Simulation summary

mBJ run on Sn2CSiO8 (C2), +3% biaxial strain parallel to (100) finished: average electron effective mass = 0.85 m_e
DFT-PBE run on MgZn5S6 (magnesium zinc sulfide) (Pmm2) finished: average electron effective mass = 0.18 m_e
GLLB-SC run on trirutile-type magnesium tantalate, under 12 GPa pressure finished: average electron effective mass = 2.13 m_e
rev-vdW-DF2 run on AlBN2 (Pmm2), under 3 GPa pressure finished: average electron effective mass = 0.45 m_e
DFT-r2SCAN run on monoclinic potassium hexachlorostannate, +0.8% biaxial strain parallel to (010) finished: average electron effective mass = 0.77 m_e
DFT (LDA) run on ordered AlSe0.5S0.5 (P-6m2) finished: average electron effective mass = 0.48 m_e
DFT (LDA) run on SrO (P4/nmm) finished: average electron effective mass = 0.36 m_e; vs measured: SrO (Fm-3m): electron mass 0.77 m_e (polaron, Hall mobility)
DFT-PBE run on InGaS3 (indium gallium sulfide) (Cm) finished: average electron effective mass = 0.17 m_e
DFT-PBE run on Pb2ZrTiO6 (PZT 50/50) (Amm2), ε_biax = +2.25% in the (001) plane, all other strains zero (remark: doubtful) finished: average electron effective mass = 0.31 m_e
DFT-PBE run on α-gallium nitride, +3% biaxial strain parallel to (0001) finished: average electron effective mass = 0.13 m_e; vs measured: unstrained GaN (wurtzite, P63mc): electron mass 0.2 m_e (300 K)
DFT-PBE run on ordered Ge0.5Si0.5O2 (C2), -1.2% biaxial strain parallel to (001) finished: average electron effective mass = 0.59 m_e
r2SCAN+D3(BJ) run on RbLaSn2O6 (rubidium lanthanum tin oxide) (P4/mmm) finished: average electron effective mass = 0.23 m_e
DFT-PBEsol run on SnHf2S3Se3, nanosheet, both in-plane lattice constants changed by +3% finished: average electron effective mass = 0.43 m_e
DFT-PBEsol run on Ga2AlN3 (gallium aluminum nitride) (P6_3mc) finished: average electron effective mass = 0.21 m_e
DFT-PBEsol run on PbMgSSe (R3m), -2.4% biaxial strain parallel to (11-20) finished: average electron effective mass = 0.26 m_e
DFT (LDA) run on ordered Zn0.875Hg0.125S (P3m1) finished: average electron effective mass = 0.16 m_e
DFT-PBEsol run on cubic SrTiO3 (Pm-3m), +2.4% uniaxial strain along [110] finished: average electron effective mass = 0.54 m_e; vs measured: SrTiO3 (Pm-3m): electron mass 1.8 mₑ (roughly, a density-of-states mass, at light doping, below 9 K, from the electronic specific heat, on Nb-doped single crystals)
PBE+D3(BJ) run on ordered InSe0.75S0.25 (P3m1) finished: average electron effective mass = 0.08 m_e
GLLB-SC run on AlGa3P3As (Cm) (remark: doubtful) finished: average electron effective mass = 0.33 m_e
GFN1-xTB (tight binding) run on GeSi2N4 (P2_1/m), +2% biaxial strain parallel to (001) finished: average electron effective mass = 1.15 m_e
DFT-PBEsol run on ordered Al0.75In0.25N (I4/mmm), +2.4% [001] uniaxial strain (remark: doubtful: differences from other cells or methods may come from unequal k-meshes, smearings or other settings) finished: average electron effective mass = 0.34 m_e
DFT-PBEsol run on Al4As3Sb (R3m) finished: average electron effective mass = 0.32 m_e
AM05 run on InYSc2N4 (indium yttrium scandium nitride) (Pmm2) finished: average electron effective mass = 0.35 m_e
DFT-PBE run on Rb4ZrSe4 (P-43m) (remark: doubtful) finished: average electron effective mass = 0.46 m_e
WC run on Pb2HfTiO6 (lead hafnium titanium oxide) (I4mm), under 7.5 GPa pressure (remark: doubtful) finished: average electron effective mass = 0.81 m_e
GLLB-SC run on ScGaO3 (P63/mmc) finished: average electron effective mass = 0.42 m_e
DFT-r2SCAN run on SnCdHgSe3 (tin cadmium mercury selenide) (P3m1) finished: average electron effective mass = 0.16 m_e
DFT-PBEsol run on Cd2HgS3 (cadmium mercury sulfide) (I-4m2) finished: average electron effective mass = 0.06 m_e
DFT (LDA) run on MgZn5O6 (Cm), -1.6% biaxial strain in the (001) plane finished: average electron effective mass = 0.19 m_e
DFT (LDA) run on GaBNAs (P-6m2) finished: average electron effective mass = 0.29 m_e
DFT-PBEsol run on MgCdZn2O4 (magnesium cadmium zinc oxide) (Pm) finished: average electron effective mass = 0.16 m_e
DFT-PBEsol run on AlGa3As2P2 (Cm) finished: average electron effective mass = 0.10 m_e